Calculated properties

Compound  Space group  System  Theory  Remark  Result  experiment
FeMn4  I4/m  -  SevenNet-0 (machine-learned potential)  not the ground state  bulk modulus 252 GPa  -
epsilon-indium(II) selenide  P-6m2  -3% uniaxial strain along [0001]  mTASK  -  calculated smallest direct gap 1.465 eV  unstrained InSe (P-6m2): band gap 1.31 eV (4 K, near-band-edge photoluminescence peak)
silver lanthanum double molybdate  I-4  at 10 GPa  PBEsol  without LO-TO splitting  top optical phonon 882 cm-1  -
Heusler TiCu2Al  -  -  SCAN  -  calculated band gap 0.0 eV  -
TaIrRhZn  I-4m2  -  OFR2  -  energy of formation -0.6 eV/atom  -
Mn2PtGe  P4/mmm  -  PBEsol  -  density of states within about 0.2 eV of the Fermi level 0.725 states/eV per atom; mean Fermi velocity 2.718 10⁵ m/s; spin polarisation near the Fermi level -4.46 %; largest spin moment on one atom 2.498 μB  -
disilicon trioxide  P2_1/c  -  r2SCAN  -  lowest optical phonon at the zone centre (negative if imaginary) -99.88 cm⁻¹  -
calcium scandium oxide  Fd-3m  -  BLYP  -  hole mass (harmonic mean over directions) 1.633 m_e  -
AlInGaBAs4  Pm  -  LAK  doubtful: it includes the strain energy of another functional's geometry  energy of formation -0.2 eV/atom  -
Y2Rh3Si  R-3m  -  PET-OMat-S (machine-learned potential)  -  volume 17 Å³/atom  -
Cs2PbZn2S4  C2/m  -  LDA  -  calculated band gap 1.4 eV  -
InAl4As2Sb3  Cm  -  PBEsol  doubtful  mean electronic relative permittivity 12.30; long-wavelength refractive index (mean over directions) 3.508  -
TiAl2  Cmmm  -1% biaxial strain in the (100) plane  r2SCAN  without LO-TO splitting  top optical phonon 373 cm-1  -
Ag2AlAsS4  P1  -  HSE06  -  calculated smallest direct gap 2.157 eV  -
PdCu4Sn  F-43m  -  PET-OMat-S (machine-learned potential)  -  shear modulus (Hill average) 29.68 GPa; Young's modulus (Hill average) 82.24 GPa; elastic constant C11 151.6 GPa; elastic constant C12 103.5 GPa; elastic constant C44 34.15 GPa; Poisson's ratio (Hill average) 0.385  -
Ti3Nb2Co  P4/mmm  -  PBEsol  -  density of states within about 0.4 eV of the Fermi level 1.250 states/eV per atom; highest zone-centre vibration of the computed cell 282.4 cm⁻¹  -
Y2CrN  R-3m  +3% biaxial strain in the (0001) plane, other dimensions held  PBEsol+DMFT  -  largest lasting moment of a d shell in the paramagnet 4.787 μB; largest instantaneous moment of a d shell 4.813 μB  -
WMo  Fd-3m  -  AM05  -  density of states within about 0.2 eV of the Fermi level 0.550 states/eV per atom; energy relative to the Cmmm structure -3.60 meV/atom  -
Zr2PdAl2  P4/mbm  -  PBEsol  without LO-TO splitting  top optical phonon 393 cm-1  -
CdInPS  R3m  +2.4% uniaxial strain along [0001], other dimensions held  PBEsol0  -  calculated band gap 1.9 eV  -
Y2Fe2CSi2  C2/m  at 6 GPa  PBEsol  -  calculated band gap 0.0 eV  Y2Fe2CSi2 (C2/m) at ambient pressure: band gap 0 eV (a metal, no gap)
CuNi4AlP  P4/mmm  -  HISS  -  calculated band gap 0.0 eV  -
TiNb2RuN2  Imm2  -  PBEsol  -  density of states within about 0.2 eV of the Fermi level 0.470 states/eV per atom; shear modulus (Hill average) 116.9 GPa; Young's modulus (Hill average) 302.6 GPa; Drude plasma energy (mean over directions) 2.443 eV; resistivity times mean free path, ρλ (mean over directions) 22.75 10⁻¹⁶ Ω m²; Poisson's ratio (Hill average) 0.294  -
SrCuSn  P6_3/mmc  -  LDA  -  density of states within about 0.2 eV of the Fermi level 0.927 states/eV per atom  -
Sc2Ru3Al  Cmmm  -  HSE06  -  volume 15 Å³/atom  -
Rb2NaBaF6  Fm-3m  -  vdW-DF-cx  doubtful: the average over energy may be far from the value at the Fermi level itself, and can even change the other way  density of states within about 0.2 eV of the Fermi level 1.430 states/eV per atom  -
SrIrCd2  Cm  -  r2SCAN  -  density of states within about 0.4 eV of the Fermi level 0.488 states/eV per atom; highest zone-centre vibration of the computed cell 179.7 cm⁻¹  -
Au5Pd  R32  -  PBEsol  -  calculated band gap 0.0 eV  -
Mg2Sc2Cd3Zn  P-4m2  -  LDA  -  calculated band gap 0.0 eV  -
Lu2GeMoO8  I-4  -  HSE06  doubtful  hole mass (harmonic mean over directions) 3.803 m_e  -
YCu3As2  P-3m1  -  PET-OMAD-S (machine-learned potential)  without LO-TO splitting  top optical phonon 208 cm-1  -
Ca4BiS2I  I4/mmm  -  HLE16  -  hole mass (harmonic mean over directions) 0.509 m_e  -